First-principles data

We ran revTPSS on Pb2TiZrO6 (lead titanium zirconium oxide) [P4/mmm, #123] (remark: doubtful: it includes the strain energy of another functional's geometry) and found that its formation energy is -2.39 eV atom⁻¹.
We ran LDA on SnGeSi6 [Cm] and found that its average volume per atom is 21.3 Å³ per atom.
When SrCaHf2O6 (strontium calcium hafnium oxide) [Fm-3m, #225] is calculated with AM05 (remark: doubtful), the mh* (harmonic average over directions) is 1.226 m0.
When NaCl-type CuO (at a pressure of 8 GPa) is calculated with PBEsol, the average volume per atom is 8.8 Å³ per atom. In the lab, CuO (C2/c) at ambient pressure shows a volume of 9.85 Å³/atom (diffraction).
We ran PBEsol on Ba2LaNbO6 (barium lanthanum niobium oxide) [Fm-3m, #225] and found that its length of lattice vector a is 8.641 Å, its ρ_calc is 6.202 g/cm3 and its average nearest-neighbour interatomic distance is 2.236 Å. As measured, it has a = 8.592 Å (cubic).
We ran SevenNet-0 (machine-learned potential) on Ga2Al3As4Bi [R3m, #160] and found that its bulk modulus B is 56 GPa.
When Li8VO6 [R-3] (+2% biaxial strain in the (0001) plane) is calculated with PBE, the lattice strain perpendicular to the (0001) planes is -1.262 %.
We ran optB88-vdW on AgAu3S2 (silver gold sulfide) [C2/m, #12] (using the KAu3S2 cell parameters) and found that its calculated band gap Eg is 0.26 eV.
We ran PBEsol on a two-dimensional (2D) nanosheet of GeSnS2Se2 (using the ZrSnS2Se2 cell parameters) and found that its calculated band gap Eg is 0.38 eV.
We ran PBE on westerveldite (FeAs) ((100) biaxial strain, ε = +0.75%) and found that its net magnetization is 0.00 μB/atom.
We ran PW91 on CuPt-type AlInP2 ((0001) biaxial strain, ε = -3.6%) and found that its mh* (harmonic average over directions) is 0.280 m0.
When orthorhombic NiGe [Pnma] is calculated with MACE-MPA-0 (machine-learned potential), the average volume per atom is 13.7 Å³ per atom. In experiments on NiGe (Pnma), the volume is 13.40 Å³/atom (diffraction).
We ran LDA on Ti2RhAl3 intermetallic [Pmm2, #25] and found that its electronic density of states near the Fermi level (within about 0.4 eV) is 0.767 states/eV per atom.
When Zn2SeTe [P-4m2, #115] (uniaxial ε_[110] = +2%, ε⊥ = 0) is calculated with PET-MAD-S 1.6+D3(BJ) (machine-learned potential) (remark: without LO-TO splitting), the highest phonon wavenumber at q = 0 (without LO–TO splitting) is 194 cm^-1.
We ran PBEsol on Ti3Co2Al2 [C2/m] and found that its electronic density of states near the Fermi level (within about 0.2 eV) is 0.882 states/eV per atom.
When a two-dimensional (2D) nanosheet of GaSBr (in-plane εxx = εyy = -0.5%) is calculated with PBE0@PBE, the electron affinity χ is 4.20 eV.
We ran PBE on NaLaZr2O6 [Imm2] (remark: doubtful: it includes the strain energy of another functional's geometry) and found that its structural energy difference relative to the Amm2 form is -21.53 meV/atom.
We ran WC on Mg2SSe [P4/mmm, #123] (+0.75% [110] uniaxial strain) and found that its calculated minimum direct energy gap is 2.215 eV.
We ran r²SCANh on TiSiC2 [P3m1, #156] (at a pressure of 9 GPa) and found that its calculated band gap Eg is 1.95 eV.
When NiCu2Zn [P4/mmm] is calculated with MACE-MPA-0 (machine-learned potential), the average volume per atom is 12.1 Å³ per atom. Experiment gives it a volume of 12.01 Å³/atom (diffraction).
When ZnCd2SeTe2 [P3m1, #156] is calculated with revPBE+D3(BJ), the lowest optical phonon frequency at Γ (imaginary shown as negative) is 14.50 cm^-1.
We ran AM05 on RuZr2N3 [P-3m1] and found that its electronic density of states near the Fermi level (within about 0.2 eV) is 0.345 states/eV per atom.
We ran PBEsol on CoMgTi4O8 [F-43m] (remark: doubtful) and found that its net magnetization is 0.07 μB/atom.
We ran HSE06@PBE on InAlHgTe2Se2 [C2, #5] and found that its calculated band gap Eg is 1.43 eV.
We ran PBE+D3(BJ) on W2Ta2S5Se3 [Cm, #8] ((100) biaxial strain, ε = +4.5%) and found that its longest Ta bond length in the first coordination shell is 2.643 Å and its lattice strain perpendicular to the (100) planes is -1.082 %.
When rutile TiO2 (+3.6% shear deformation between [110] and [001]) is calculated with WC, the mh* (harmonic average over directions) is 3.120 m0. As measured, unstrained TiO2 (anatase, I41/amd) has a hole mass of 0.8 m_e.
We ran PBEsol on HgCd2STe2 [Imm2, #44] (+1.6% [001] uniaxial strain) and found that its energy relative to the unstrained structure is 0.547 meV/atom and its σ (uniaxial, tension positive) is 0.383 GPa.
When rock-salt HfN [Fm-3m, #225] is calculated with revPBE, the electronic density of states near the Fermi level (within about 0.2 eV) is 0.300 states/eV per atom and the ⟨vF⟩ is 10.97 10⁵ m/s.
We ran PBE0@PBE on MgZn4CdTe6 (magnesium zinc cadmium telluride) [C2, #5] and found that its calculated band gap Eg is 2.84 eV.
We ran HSE06@PBE on a two-dimensional (2D) nanosheet of InS (indium sulfide) (in-plane εxx = εyy = +1%) and found that its E_vac − E_VBM is 6.16 eV.
When OsRuAs4 [P2/m] is calculated with PBE, the length of lattice vector a is 5.478 Å, the b lattice parameter is 3.030 Å, the lattice constant c is 6.246 Å, the ρ_calc is 9.466 g/cm3, the average nearest-neighbour interatomic distance is 2.465 Å and the angle between the a and c axes of the conventional cell is 90.07 °.
We ran LDA on Ga4TeSe3 [P-3m1, #164] (P-3m1 ordered phase, 17% dissimilar pairs) and found that its electron effective mass is 0.08 m0.